1. LaZrCo2Si2 (space group P-3m1): HSE06 heat of formation -0.5 eV/atom
2. Ga2SeS (space group P3m1), +1.5% strain along [1-100], no Poisson relaxation: r²SCAN+D3(BJ) average nearest-neighbor distance 2.397 Å, shortest Ga–neighbor distance in the first coordination shell 2.358 Å, distance from gallium to the furthest atom in its first coordination sphere 2.444 Å
3. Fr2PdH6 (space group Fm-3m): r2SCAN unit-cell edge length a 9.175 Å, ρ 4.804 g cm⁻³, average nearest-neighbor distance 2.004 Å, shortest H–neighbor distance in the first coordination shell 1.630 Å, distance from hydrogen to the furthest atom in its first coordination sphere 1.630 Å
4. BaPdGe3 (space group I4mm), -3% uniaxial strain along [110]: PBEsol computed VBM–CBM gap 0.0 eV
5. scheelite-type SrMoO4: r2SCAN heat of formation -2.8 eV/atom; vs measured: formation enthalpy = -370 kcal/mol (298 K)
6. CaNaSCl (space group R3m): optPBE-vdW CBM effective mass 0.39 m₀
7. PdBi2 (space group Pa-3): SCAN+rVV10 cell volume per atom 25 A^3/atom; vs measured: PdBi2 (I4/mmm): volume = 24.46 Å³/atom (diffraction)
8. TaRuO4 (space group Cmmm): CHGNet 0.3.0 (machine-learned potential) cell volume per atom 12 A^3/atom
9. Ti3VRh2Pt2 (space group Fmmm): MACE-MPA-0 (machine-learned potential) (remark: not the ground state) bulk modulus B 193 GPa
10. Mg4SnC2Sb (space group P-6m2): HSE06 average DOS within approximately ±0.2 eV of the Fermi level 0.473 states/eV per atom
11. RbLi2VO4 (space group I-42m): PBEsol bulk modulus B 55 GPa
12. chalcopyrite MgSiAs2 (space group I-42d), pressurized to 1 GPa: B1WC computed smallest valence-to-conduction band gap at the same k-point 1.853 eV; vs measured: MgSiAs2 (I-42d) at ambient pressure: band gap = 1.83 eV